Calculations on Ti3Cu4 (I4/mmm) (-0.75% uniaxial strain along [110]) with PET-OMat-S (machine-learned potential) yield an atomic volume of 13.9 Å³ per atom. As measured, unstrained Ti3Cu4 (I4/mmm) has a volume of 13.86 Å³/atom (diffraction).
With DFT (PBEsol), we obtain for CrTiF5 (No. 71) an atomic volume of 13.7 Å³ per atom.
Calculations on tetragonal SrCuO2 (+0.75% strain applied along the [001] axis) with DFT (PBEsol) yield an atomic volume of 13.1 Å³ per atom.
With r2SCAN meta-GGA, we obtain for Nb3C2 (No. 127) an atomic volume of 12.1 Å³ per atom.
With r2SCAN meta-GGA, we obtain for RePd5 (No. 65) ((001) biaxial strain, ε = +2.4%) an atomic volume of 15.0 Å³ per atom.
With r2SCAN meta-GGA, we obtain for La4Al3Cd (C2/m) an atomic volume of 27.2 Å³ per atom.
With rVV10, we obtain for C6Al2Cl10N2Te4 (No. 2) an atomic volume of 24.6 Å³ per atom.
Calculations on RuRhNiIr (No. 35) with HSE06 hybrid DFT yield an atomic volume of 13.3 Å³ per atom.
Calculations on Rb3ClBr2 (No. 164) with SCAN+rVV10 yield an atomic volume of 38.3 Å³ per atom.
With SevenNet-0 (machine-learned potential), we obtain for CrMoN2 (No. 123) (under an applied pressure of 3 GPa) an atomic volume of 9.7 Å³ per atom.
Calculations on MgZn6Te7 (No. 160) with DFT (PBEsol) yield an atomic volume of 28.7 Å³ per atom.
Calculations on AgBiTe2 (No. 122) with TM yield an atomic volume of 37.2 Å³ per atom. Experimentally, AgBiTe2 (P-3m1) has a volume of 29.89 Å³/atom (diffraction).
With DFT (PBEsol), we obtain for Ag2InGaS4 (No. 121) an atomic volume of 22.5 Å³ per atom.
Calculations on MnAl (No. 221) (-1.5% strain applied along the [111] axis) with CHGNet 0.3.0 (machine-learned potential) yield an atomic volume of 12.8 Å³ per atom.
Calculations on NbSn2Se6 (No. 12) with rev-vdW-DF2 yield an atomic volume of 25.3 Å³ per atom.
Calculations on Sr2CaMgCu4Sb4 (No. 12) ((001) biaxial strain, ε = +0.5%) with r2SCAN meta-GGA yield an atomic volume of 23.9 Å³ per atom.
With r2SCAN meta-GGA, we obtain for Pt3Ni3GeSi2 (No. 119) (under an applied pressure of 8 GPa) an atomic volume of 13.8 Å³ per atom.
With DFT (PBEsol), we obtain for K2Au2ZrTe4 (C2) an atomic volume of 31.6 Å³ per atom.
With DFT (PBEsol), we obtain for Ba6TiO8 (No. 225) an atomic volume of 19.6 Å³ per atom.
With r2SCAN meta-GGA, we obtain for VMoB (No. 63) an atomic volume of 11.3 Å³ per atom.
Calculations on TiVO4 (Pmc21) with DFT (PBEsol) yield an atomic volume of 10.9 Å³ per atom.
With MACE-MPA-0+D3(BJ) (machine-learned potential), we obtain for LiZrCoSi (No. 216) an atomic volume of 12.7 Å³ per atom.
With DFT (PBEsol), we obtain for ordered Ge1.25Si1.75C (No. 6) an atomic volume of 15.4 Å³ per atom.
Calculations on ErNiAs (No. 216) with HSE06 hybrid DFT yield an atomic volume of 18.2 Å³ per atom.